Na2InBC2 (P-6m2) by DFT-PBEsol (remark: doubtful) -> formation energy 0.97 eV per atom
rhombohedral Bi$_2$O$_2$Se (R$\bar{3}$m) by PBE+D3(BJ) -> formation energy -0.81 eV per atom; vs expt.: Bi2O2Se (I4/mmm): formation enthalpy = -438 kJ/mol (give or take 0.035, at 298 K, from decomposition pressures)
monoclinic TiC$_3$O$_8$ (C2/m) by DFT-PBE -> formation energy -0.22 eV per atom
cubic Zn$_{23}$Gd$_6$Ge (Fm$\bar{3}$m) by PBE+U -> formation energy -0.33 eV per atom
hexagonal WHfN$_2$ (P$\bar{6}$m2) by DFT-PBEsol -> formation energy -1.10 eV per atom
rhombohedral PbCdPSb (R3m) by DFT (r2SCAN) (remark: doubtful: it includes the strain energy of another functional's geometry) -> formation energy 0.12 eV per atom
Cu9In2Sn (P-3m1) by RPBE (remark: doubtful: it includes the strain energy of another functional's geometry) -> formation energy 0.07 eV per atom
monoclinic Nb$_2$TaSbO$_{10}$ (Pm) by DFT-PBEsol -> formation energy -2.40 eV per atom
rhombohedral Al$_2$GaLuS$_6$ (R3) by r2SCAN+rVV10 (remark: doubtful: it includes the strain energy of another functional's geometry) -> formation energy -1.37 eV per atom
MnFe5Se6 (P-3m1) by DFT-PBE (remark: doubtful: it includes the strain energy of another functional's geometry) -> formation energy -0.01 eV per atom
HfZr2N3 (P-3m1) by DFT-PBE (remark: doubtful: it includes the strain energy of another functional's geometry) -> formation energy -1.73 eV per atom
In2Ga2P3As (Pm) by DFT-PBEsol -> formation energy -0.24 eV per atom
tetragonal C$_3$Si (P$\bar{4}$m2) by DFT-PBEsol -> formation energy 0.41 eV per atom
trigonal VSi$_2$C$_3$ (P3m1) by DFT-PBEsol (remark: doubtful: it includes the strain energy of another functional's geometry) -> formation energy -0.08 eV per atom
tetragonal Ga$_2$AgS$_4$ (I4/mmm) by PET-OMat-S (machine-learned potential) -> formation energy 0.11 eV per atom
trigonal GaScYN$_3$ (P3m1) by PET-OMAD-S (machine-learned potential) -> formation energy -1.31 eV per atom
orthorhombic Cu$_3$Rb$_2$S$_4$ (Fmmm) by DFT (r2SCAN) -> formation energy -0.60 eV per atom
KYTi2O6 (Amm2) by DFT (r2SCAN) (remark: doubtful: it includes the strain energy of another functional's geometry) -> formation energy -3.31 eV per atom
SnSi2Ge3 (I-4m2) by DFT-PBE -> formation energy 0.07 eV per atom
tetragonal Bi$_2$SnTe$_4$ (I$\bar{4}$m2) by DFT-PBE -> formation energy -0.14 eV per atom; vs expt.: Bi2SnTe4 (R-3m): formation enthalpy = -170.5 kJ/mol (298 K, EMF)
trigonal TiWSTe$_3$ (P3m1) by PET-OMat-S (machine-learned potential) (remark: doubtful: it includes the strain energy of another functional's geometry) -> formation energy -0.43 eV per atom
monoclinic RuCoSc$_2$O$_6$ (C2/m) by DFT-PBE -> formation energy -2.07 eV per atom
tetragonal AlScLa$_2$O$_6$ (I4/m) by BLYP (remark: doubtful: it includes the strain energy of another functional's geometry) -> formation energy -3.57 eV per atom
trigonal Al$_2$Ni$_9$Ge (P$\bar{3}$m1) by SevenNet-l3i5 (machine-learned potential) -> formation energy -0.41 eV per atom
tetragonal NbTaHfSi$_3$ (I4mm) by rVV10 (remark: doubtful: it includes the strain energy of another functional's geometry) -> formation energy -0.15 eV per atom
cubic SnPb (Pm$\bar{3}$m) by DFT (r2SCAN) -> formation energy 0.16 eV per atom
rhombohedral ordered In$_{1.5}$Al$_{0.5}$O$_3$ (R32), R3 ordered phase, 38% dissimilar pairs by DFT (r2SCAN) (remark: doubtful: it includes the strain energy of another functional's geometry) -> formation energy -2.18 eV per atom
tetragonal Cr$_3$LuBa$_2$O$_8$ (P4/mmm) by PBE+U -> formation energy -2.80 eV per atom
rhombohedral Rh$_3$CaSrO$_8$ (R3m) by MACE-MPA-0 (machine-learned potential) -> formation energy -1.62 eV per atom
tetragonal Mn$_2$SrSi$_2$ (P4mm) by PET-OMat-S (machine-learned potential) -> formation energy -0.07 eV per atom
cubic TiFeLaCaO$_6$ (F$\bar{4}$3m) by DFT-PBEsol (remark: doubtful) -> formation energy -2.85 eV per atom
Li3InN2 (I41/amd) by DFT-PBEsol -> formation energy -0.18 eV per atom